PBEsol+DMFT predicts that ZrTiFe2Ir2Ga2 [P-4m2] has a calculated band-gap energy of 0.00 eV.

HSE predicts that wolframite-type gallium orthoniobate has a calculated band-gap energy of 4.75 eV.

HSE predicts that Ag₅Na₇O₁₆Sb₄ [P2] has a calculated band-gap energy of 1.98 eV.

GGA-PBEsol gives the (001) surface of TaPt [Pmma] (14.9 Å film) a calculated band-gap energy of 0.00 eV. Measurements on bulk TaPt (phase not stated) find a band gap of 0 eV (a metal, no gap).

HSE predicts that the (001) surface of Mn6Co5Ni [Immm] (18.0 Å film) has a calculated band-gap energy of 0.00 eV.

HSE gives the (110) surface of ZrCd [P4/nmm] (8.7 Å film) a calculated band-gap energy of 0.00 eV.

HSE predicts that Mg₂Y [I4₁/amd] has a calculated band-gap energy of 0.00 eV.

HSE predicts that cubic perovskite barium ruthenium trioxide [Pm-3m] has a calculated band-gap energy of 0.00 eV.

HSE predicts that the (100) surface of Y4Ru3Ni [I4/mmm] (7.1 Å film) has a calculated band-gap energy of 0.00 eV.

HSE gives eta-AuSn₄ [Ccce] a calculated band-gap energy of 0.00 eV.

GGA-PBEsol gives NiO₆PtSr₂(11-20) [R-3] (8.3 Å thin film) a calculated band-gap energy of 0.00 eV.

WC predicts that the (100) surface of AgCu2Al4 [I4mm] (6.9 Å film) has a calculated band-gap energy of 0.00 eV.

GGA-PBEsol gives a slab cut parallel to the (110) plane of Co₂Pt (around 7 Å thick, {100} surface in the parent cubic setting, substitutional Ni on the outermost Co sites) a calculated band-gap energy of 0.00 eV.

GGA-PBEsol gives SrFeO6I [P312] (remark: not the ground state; doubtful: the gap is so narrow that the bands may be crossed or inverted) a calculated band-gap energy of 0.07 eV.

HSEsol predicts that SnPt2Se6 [P-31m] has a calculated band-gap energy of 1.29 eV.

GGA-PBEsol predicts that Gd2Co7-type Ni₇Y₂ has a calculated band-gap energy of 0.00 eV. Experimentally, it has a band gap of 0 eV (a metal, no gap).